Simulation summary

[r2SCAN meta-GGA] CsScZnF6 (P312): theoretical density = 3.523 g/cm3, mean nearest-neighbour distance = 2.140 Å, cell parameter a = 5.501 Å, unit cell dimension c = 6.423 Å, average nearest-neighbor distance at the 6-coordinate Zn site = 2.044 Å
[OFR2] orthorhombic Fe11Si (Cmmm, No. 65), no spin: volume per atom = 10.0 A^3/atom
[SCAN] BaSrCaFeO6 (F-43m): calculated bandgap energy = 0.00 eV
[DFT (PBEsol)] scheelite-type NaO4I, +1% biaxial strain in the (001) plane, other dimensions held: mean nearest-neighbour distance = 1.921 Å, shortest Na–neighbor distance in the first coordination shell = 2.556 Å, distance from sodium to the furthest atom in its first coordination sphere = 2.561 Å
[MACE-MPA-0 (machine-learned potential)] monoclinic Sr2HfBiO6 (P21/c, No. 14): volume per atom = 15.0 A^3/atom
[r2SCAN meta-GGA] triclinic CsRbIn2Br4 (P1, No. 1): m_e* = 0.67 m_0
[SG4] cubic PuRh3 (Pm-3m, No. 221): volume per atom = 15.2 A^3/atom [lab value: volume = 16.11 Å³/atom (diffraction)]
[r2SCAN meta-GGA] rhombohedral TlInF6 (R-3, No. 148): bulk elastic modulus = 27 GPa
[r2SCAN meta-GGA] monoclinic TiWCoAl6 (P2, No. 3): volume per atom = 14.8 A^3/atom
[SOGGA] trigonal CuZnTe2 (P3m1, No. 156): enthalpy of formation = -0.12 eV/atom
[PBEsol+D3] hexagonal Pb3Si3N8 (P-6, No. 174) (remark: doubtful: the gap is so narrow that the bands may be inverted): m_e* = 0.30 m_0
[optB88-vdW] hexagonal Ta3Ru3GeSi2 (P-62m, No. 189) (remark: doubtful: it includes the strain energy of another functional's geometry): enthalpy of formation = -0.41 eV/atom